Calculated properties

bct Sn (space group #139) was studied in WC, where its volume per atom equals 27.1 Å³/atom. As measured, it has a volume of 29.51 Å³/atom (diffraction).
Zr3CuAuIn (space group #123) (1:1 superlattice) was studied in GGA-PBEsol, where its volume per atom equals 18.9 Å³/atom.